Task: estimate the PBEsol result for beta-cristobalite SiO2 in I-42d (under biaxial strain of -1% in the (001) plane).
Answer: lattice constant a 4.952 Å, lattice constant c 7.379 Å, density 2.205 g/cm³, mean distance to the nearest neighbour 1.621 Å, shortest distance from O to its first shell of neighbours 1.621 Å and longest distance from O to its first shell of neighbours 1.621 Å
In the lab, unstrained SiO2 (amorphous, quartz glass) shows a density of 2210 kg/m³, or 2.21 g/cm³ (293 K). In the lab, unstrained SiO2 (β-cristobalite, I-42d) shows a = 5.07, c = 7.17 Å.

Task: estimate the PBEsol result for fluorite CaF2 (at 8 GPa).
Answer: lattice constant a 5.281 Å, density 3.522 g/cm³, mean distance to the nearest neighbour 2.287 Å, shortest distance from Ca to its first shell of neighbours 2.287 Å, longest distance from Ca to its first shell of neighbours 2.287 Å and change in volume -7.439 %
When CaF2 (cubic, Fm-3m) at ambient pressure is measured, a = 5.46 Å. When CaF2 (fluorite, Fm-3m) at ambient pressure is measured, the density is 3.181 g/cm³ (293 K, X-ray density).

Task: estimate the PBEsol result for trigonal GaBNP in P3m1 (under biaxial strain of +3.6% in the (0001) plane).
Answer: lattice constant a 3.294 Å, lattice constant c 5.311 Å, density 4.177 g/cm³, mean distance to the nearest neighbour 1.801 Å, shortest distance from B to its first shell of neighbours 1.577 Å and longest distance from B to its first shell of neighbours 1.577 Å

Q: What does PBEsol give for rutile ZnF2 in P42/mnm (at 6 GPa)?
A: The lattice constant a is 4.625 Å, the lattice constant c is 3.104 Å, the density is 5.171 g/cm³, the mean distance to the nearest neighbour is 1.981 Å, the shortest distance from F to its first shell of neighbours is 1.981 Å and the longest distance from F to its first shell of neighbours is 2.018 Å.
In experiments on ZnF2 (rutile, P42/mnm) at ambient pressure, a = 4.7, c = 3.13 Å and the density is 4.95 g/cm³ (296 K, X-ray density).

Task: estimate the r²SCAN result for tetragonal Si2GeSn in P-4m2.
Answer: lattice constant a 4.081 Å, lattice constant c 5.801 Å, density 4.254 g/cm³, mean distance to the nearest neighbour 2.474 Å, shortest distance from Si to its first shell of neighbours 2.443 Å and longest distance from Si to its first shell of neighbours 2.567 Å

Q: What does PBEsol give for antiperovskite Lu3InN in Pm-3m?
A: The lattice constant a is 4.625 Å, the density is 10.98 g/cm³ and the mean distance to the nearest neighbour is 2.504 Å.
Experimentally, it has a = 4.671 Å (experimental value quoted from earlier work).

Task: estimate the PBEsol result for hcp Ti (at 10 GPa).
Answer: lattice constant a 2.824 Å, lattice constant c 4.473 Å, density 5.147 g/cm³, mean distance to the nearest neighbour 2.768 Å, shortest distance from Ti to its first shell of neighbours 2.768 Å and longest distance from Ti to its first shell of neighbours 2.824 Å
Experimentally, Ti (hcp (A3), P63/mmc) at ambient pressure has a = 2.95, c = 4.7 Å. Experimentally, Ti (α (hcp), P63/mmc) at ambient pressure has a density of 4.54 g/cm³ (293 K).

Q: What does r²SCAN give for tetragonal NbRuRhAl in P4mm?
A: The lattice constant a is 3.007 Å, the lattice constant c is 6.432 Å, the density is 9.246 g/cm³ and the mean distance to the nearest neighbour is 2.613 Å.